r2SCAN predicts that CaHgO2 (R-3m) has a calculated density of 6.56 g cm⁻³, an E_compound − E_competing phases of -110 meV/atom and an energy of cohesion of 3.98 eV atom⁻¹. r2SCAN+U predicts that BaFeO4 (barium iron oxide) (No. 141) has a V/N of 17.5 Å^3/atom. Experiment gives BaFeO4 (Pnma) a volume of 15.08 Å³/atom (diffraction). r2SCAN predicts that BaNi2B2C (No. 139) has a calculated density of 6.32 g cm⁻³, an energy of cohesion of 5.31 eV atom⁻¹ and an electronic density of states at the Fermi level N(EF) of 0.29 per eV per atom. r2SCAN predicts that K2MgSiTe4 (No. 121) has a formation energy from the elements of -0.88 eV atom⁻¹. RPBE gives the (11-21) face of ScRhAs (scandium rhodium arsenide) (No. 189) a dissociative chemisorption energy of CH4 with fragments on neighbouring sites at the RPBE level of 0.23 eV. r2SCAN+U predicts that Na3MoO4I (No. 129) has a V/N of 18.5 Å^3/atom. r2SCAN+rVV10 predicts that BiBr3 (C2/m) has a V/N of 35.3 Å^3/atom. In experiments on it, the volume is 36.37 Å³/atom (diffraction). PBEsol predicts that AlN: AlN with 1 Sc and 2 H added, and 1 Al removed, in charge state +2, structure b56cad has an energy referenced to the starting point of -1.08 eV. r2SCAN predicts that Y5Ni2Sn intermetallic (No. 140) has a V/N of 24.6 Å^3/atom. r2SCAN gives NaTl2YF6 (sodium thallium yttrium fluoride) (No. 225) a V/N of 17.1 Å^3/atom. r2SCAN+rVV10 predicts that PbInF7 (P21/c) has a vertical energy spacing from the valence band edge to the next band below of 0.03 eV, a minimum energy separation to the next conduction band for states near the CBM of 0.49 eV, a smallest separation ΔE_min to the next band for near-edge hole states of 0.00 eV, an energy separation between the CBM and the opposite-spin conduction band edge of 0.00 eV and a splitting between the spin-up and spin-down valence band maxima of 0.00 eV. PBE predicts that CuHg3Te4 (P-43m) has a V/N of 33.4 Å^3/atom. r2SCAN+rVV10 predicts that Pb6BeI14 (R3) has a minimum optical phonon frequency at q = 0 of 20 cm⁻¹ and a wavenumber of the highest vibrational mode at the Brillouin zone center with TO–LO splitting of 534 cm⁻¹. PBE gives LaZrSn intermetallic (No. 129) a magnetic moment of 0.14 μ_B/atom. PBE gives KRh2P2 (potassium rhodium phosphide) (No. 139) a calculated electronic band gap of 0.00 eV. DD-r2SCANH with spin-orbit coupling predicts that TlOCl (No. 59) has a DD-r²SCANH Eg(min. direct) − Eg(fundamental) of 0.41 eV.